We ran PET-MAD (a learned potential that was trained on r²SCAN), at its own relaxed structure and not DFT's on B1 lithium chloride and found that its volume is 16.8 Å³/atom. Measurements on it find a volume of 17.00 Å³/atom (diffraction).